First-principles data

Crystal	Symmetry	System	Theory	Remark	Result	observed
Ge3Si5C4	Pm	-	PET-OMAD-S (machine-learned potential)	-	volume 13.4 Å³ per atom	-
ZrCl	-	free-standing 2D crystal, -0.8% equibiaxial in-plane strain	r2SCAN	-	min. optical phonon freq. at Γ (imag. as negative) 85.21 cm-1	-
Co3AlB	No. 221	-	MS2	-	magnetic moment 0.54 μB per atom	-
Mo3VSe4Te4	Cm	+0.5% uniaxial strain along [100]	r2SCAN+rVV10	-	a 27.77 Å; unit-cell parameter b 3.433 Å; c 5.956 Å; density ρ 6.957 g/cc; mean distance to the closest neighbouring atom 2.582 Å; shortest Se–neighbor distance in the first coordination shell 2.493 Å	-
Mo4FeS8	F-43m	-	r2SCAN	doubtful: it includes the strain energy of another functional's geometry	formation enthalpy -0.82 eV/atom	-
zircon-type BiVO4	-	-	GLLB-SC	-	effective mass of electrons 1.54 m0	-
SnO	No. 36	P = 2 GPa	rev-vdW-DF2	-	orientationally averaged effective hole mass (harmonic average) 0.899 m0	-
Mg4MnNi3O8	R-3m	-	PBE+U	-	formation enthalpy -2.24 eV/atom	-
LaLuO3	No. 156	(0001) biaxial strain, ε = +3%	MACE-MPA-0+D3(BJ) (machine-learned potential)	-	volume 14.6 Å³ per atom	-
ordered AlP0.4As0.6	No. 160	-	PBEsol	-	formation enthalpy -0.49 eV/atom	-
BaAgBi	P63/mmc	-	PBEsol	-	volume 31.9 Å³ per atom	volume = 32.17 Å³/atom (293 K, diffraction)
CaMgCl4	C2/m	C2/m order with 50% unlike pairs	PBE+D3(BJ)	-	orientationally averaged effective hole mass (harmonic average) 1.337 m0; Voigt–Reuss–Hill shear modulus 10.44 GPa; Young's modulus (Voigt–Reuss–Hill average) 26.42 GPa; highest Γ-point phonon frequency of the simulation cell 341.7 cm-1; energy relative to the ordered P-3m1 structure -10.55 meV/atom	-
TiMo5	P2/m	-	BLYP	-	density of states N(E) averaged over approximately E_F ± 0.2 eV 0.664 states/eV per atom	-
alpha-BeCl2	Ibam	+2% biaxial strain in the (100) plane	rVV10	-	orientationally averaged effective hole mass (harmonic average) 2.781 m0; elastic strain energy 2.476 meV/atom; mean biaxial stress (tension positive) 0.898 GPa	-
Cd2HgS2Se	No. 156	-	SevenNet-l3i5 (machine-learned potential)	-	stiffness matrix element C44 12.84 GPa	-
Cs2PbCdCl6	No. 123	-	PBE	-	effective mass of electrons 0.38 m0	-